xenotime YPO<sub>4</sub> [I4<sub>1</sub>/amd] was studied in BLYP (remark: without LO-TO splitting), where its top zone-centre optical mode equals 987 cm-1. Experimentally, it has a highest zone-centre phonon of 1058 cm⁻¹ (Raman). PrAs [Fm-3m] was studied in GGA-PBE, where its average volume per atom equals 28.2 Å3/atom. In experiments on PrAs (Fm-3m), the volume is 26.96 Å³/atom (diffraction). cubic CdSe [F-43m] was studied in HSEsol, where its formation energy from the elements equals -0.73 eV/atom. In experiments on CdSe (P63mc), the formation enthalpy is -143 kJ/mol, or -0.741 eV/atom (298 K, experimental value quoted from handbooks). Within PBE+D3, beta-RuP<sub>4</sub> [P-1] is found to have a theoretical bandgap energy of 1.08 eV. Experimentally, it has a band gap of 0.64 eV (h, triclinic, powder, 400 to 550 K, thermal gap, twice the resistivity activation energy, resistivity vs temperature). HgCr2Se4 [Fd-3m] was studied in r2SCAN+D3 (remark: D3 may have made this false), where its a equals 10.759 Å. Experimentally, it has a = 10.743 Å (spinel). wurtzite InN [P63mc] was studied in HSE, where its bulk modulus K equals 144 GPa. When InN (P63mc) is measured, the bulk modulus is 125.5 GPa (powder, x-ray diffraction in a diamond-anvil cell). Within r²SCAN, LaB<sub>4</sub> [P4/mbm] is found to have an a of 7.329 Å and a lattice constant c of 4.193 Å. In experiments on it, a = 7.323, c = 4.181 Å (tetragonal). Within r²SCAN, orthorhombic perovskite SrHfO<sub>3</sub> [Pnma] is found to have an average volume per atom of 13.6 Å3/atom.